First-principles data

DD-r2SCANH with spin-orbit coupling run on 2H-GaAs finished: calculated band gap = 1.37 eV [experiment: GaAs (phase not stated): band gap = 1.42 eV (298 K, direct, intrinsic)]
DD-RSH-CAM with spin-orbit coupling run on CdGaSbSe (space group Pca21) finished: calculated band gap = 1.23 eV
HSE06 hybrid DFT run on Tl4CaCl6 (space group R-3c, #167) finished: calculated band gap = 4.26 eV
HSE06 hybrid DFT run on InCrCl6 (space group C2, #5) finished: calculated band gap = 4.24 eV
r2SCAN+rVV10 run on PmCd2Sn (space group P4/mmm, #123) (remark: 4f levels left out) finished: calculated band gap = 0.00 eV
HSE06 hybrid DFT run on Li24CoNb7O32 (space group Cm, #8) finished: calculated band gap = 2.18 eV
r2SCAN+rVV10 run on La2PSe (space group R-3m, #166) finished: calculated band gap = 0.00 eV
HSE06 hybrid DFT run on Ag3AuTe2 (space group I4132) finished: calculated band gap = 0.52 eV [experiment: band gap = 0.58 eV (cubic petzite, powder, 300 K, UV-Vis-NIR diffuse reflectance)]
HSE06 hybrid DFT run on La7BiTa8O8N16 (space group Fmm2, #42), without spin polarization finished: calculated band gap = 2.19 eV
HSE06 with spin-orbit coupling run on In3AlAs4 (space group P-43m) finished: calculated band gap = 0.92 eV
HSE06 hybrid DFT run on KAgS (space group Pnma, #62) finished: calculated band gap = 3.19 eV
r2SCAN meta-GGA run on Sc3PtZn2 (space group P-3m1, #164) finished: calculated band gap = 0.00 eV
an optimally tuned hybrid with spin-orbit coupling run on CdI2-type HfSe2 finished: calculated band gap = 1.23 eV [experiment: band gap = 1.1 eV]
HSE06 hybrid DFT run on Sr2CaF6 (space group Immm, #71) finished: calculated band gap = 9.07 eV
DD-r2SCANH with spin-orbit coupling run on zinc-blende BeSe (space group F-43m) finished: calculated band gap = 3.92 eV [experiment: band gap = 4.0 eV]
an optimally tuned hybrid with spin-orbit coupling run on KGe2N3 (space group Cmc21) finished: calculated band gap = 3.63 eV
HSE06 hybrid DFT run on Pb7Sn8NbTe16 (space group Cm) finished: calculated band gap = 0.00 eV
DD-r2SCANH run on KPrO2 (space group R-3m, #166) (remark: 4f levels left out) finished: calculated band gap = 6.39 eV
evGW0 run on CaSc2S4 (space group Pnma, #62) finished: calculated band gap = 3.10 eV
HSE06 hybrid DFT run on MnGa7Ta8F48 (space group P1) finished: calculated band gap = 1.67 eV
HSE06 hybrid DFT run on K2Cr2O7 (space group C2/c, #15) finished: calculated band gap = 4.23 eV
r2SCAN meta-GGA run on Sr3Ga2As4 (space group C2/c, #15) finished: calculated band gap = 1.09 eV
r2SCAN meta-GGA run on AgAl5 (space group P-3m1, #164) finished: calculated band gap = 0.00 eV
r2SCAN0 run on Hf7TcO16 (space group Fm-3m) finished: calculated band gap = 3.10 eV
DD-RSH-CAM with spin-orbit coupling run on Na2Hg2Se3 (space group C2/c, #15) finished: calculated band gap = 1.48 eV
HSE06 hybrid DFT run on Li2MgTiO4 (space group I-42m, #121) finished: calculated band gap = 6.64 eV
r2SCAN meta-GGA run on TlAgTe2 (space group P4/nmm, #129) finished: calculated band gap = 0.00 eV [experiment: TlAgTe2 (phase not stated): band gap = 0.6 eV]
HSE06 hybrid DFT run on Li2CaTiO4 (space group I-42m) finished: calculated band gap = 6.40 eV
evGW0 run on ordered AlSb0.125As0.875 (space group F-43m, #216) finished: calculated band gap = 2.04 eV
DD-r2SCANH run on perovskite CaTiO3 (space group Pnma, #62) finished: calculated band gap = 4.35 eV [experiment: band gap = 3.6 eV (approximate)]
r2SCAN meta-GGA run on LaGd2Ni9 (space group R-3m, #166) finished: calculated band gap = 0.00 eV
HSE06 hybrid DFT run on Ba4HfTi3O12 (space group R3m, #160), without spin polarization finished: calculated band gap = 4.30 eV